GFN1-xTB (tight binding) run on PbGe11 [P3m1] finished: K0 = 64 GPa
DFT-LDA run on SnSi7 [P-43m], at the lattice parameters of GeSi7 finished: K0 = 111 GPa
DFT (PBEsol) run on In2ScGaO6 [P-6m2], at the lattice parameters of In2ScAlO6 finished: K0 = 195 GPa
MACE-MPA-0 (machine-learned potential) run on Mn6IrNi [P4/mmm] finished: K0 = 126 GPa
vdW-DF-C09 run on calcium chloride (CaCl2) [R-3m] finished: K0 = 22 GPa
DFT (PBEsol) run on NaLiCu2Se2 [P4mm] finished: K0 = 37 GPa
DFT (PBE) run on Ta6Cr7 [R-3m] finished: K0 = 229 GPa
DFT (PBE) run on Sn3Si5 [P-43m] finished: K0 = 63 GPa
MACE-MPA-0+D3(BJ) (machine-learned potential) run on GaAl6P7 [Cm] finished: K0 = 99 GPa
MACE-MPA-0 (machine-learned potential) run on Mg3CdO4 [C2/m] finished: K0 = 138 GPa
optB88-vdW run on Pt2NCl [P-4m2] finished: K0 = 127 GPa
DFT (PBE) run on α-iron finished: K0 = 188 GPa; vs experiment: bulk modulus 168 GPa (bcc)
PET-OMAD-S (machine-learned potential) run on Ta2SiGe [Immm] finished: K0 = 177 GPa
PET-OMAD-S (machine-learned potential) run on Heusler LiPd2Si finished: K0 = 153 GPa
DFT (PBEsol) run on magnesium oxide (MgO) finished: K0 = 161 GPa; vs experiment: bulk modulus 162.8 GPa (single crystal, adiabatic, ultrasonic)
PET-OMat-S (machine-learned potential) run on PdIn3 [Pm-3m], at the lattice parameters of PdCd3 finished: K0 = 110 GPa
PW91 run on Al3NP2 [I-4m2] finished: K0 = 100 GPa
r2SCAN meta-GGA run on ScSbO4 [I-4] finished: K0 = 8 GPa
r2SCAN meta-GGA run on L12 ScPt3 finished: K0 = 219 GPa
DFT (PBEsol) run on NbTaMo2 [Fm-3m] finished: K0 = 242 GPa
WC run on body-centered cubic sodium finished: K0 = 8 GPa; vs experiment: bulk modulus 6.4 GPa (298 K, isothermal)
PET-OMat-S (machine-learned potential) run on AgCuCo [P3m1] (remark: not the ground state) finished: K0 = 129 GPa
DFT (PBEsol) run on Ga5AlAs5Bi [P3m1] finished: K0 = 63 GPa
PET-OMat-S (machine-learned potential) run on YMnAl [P4/nmm] finished: K0 = 63 GPa
DFT (PBEsol) run on hcp iridium finished: K0 = 388 GPa; vs experiment: Ir (fcc, Fm-3m): bulk modulus 358 GPa
DFT-LDA run on wurtzite boron nitride finished: K0 = 405 GPa; vs experiment: bulk modulus 400 GPa (wurtzite, 300 K)
GFN1-xTB (tight binding) run on Al3P2As [Imm2] finished: K0 = 69 GPa
r2SCAN meta-GGA run on ε-FeSi-type nickel monosilicide finished: K0 = 204 GPa; vs experiment: bulk modulus 161 GPa (powder, diamond anvil cell XRD at room temperature)
r2SCAN meta-GGA run on Li2TaNbO6 [R-3] finished: K0 = 154 GPa
MACE-MPA-0 (machine-learned potential) run on Pb2CoSe2Te [P3m1] finished: K0 = 47 GPa
SevenNet-0 (machine-learned potential) run on HfZrVO6 [P3m1] finished: K0 = 218 GPa
MACE-MPA-0 (machine-learned potential) run on Li2NiAs2 [Cmcm] finished: K0 = 34 GPa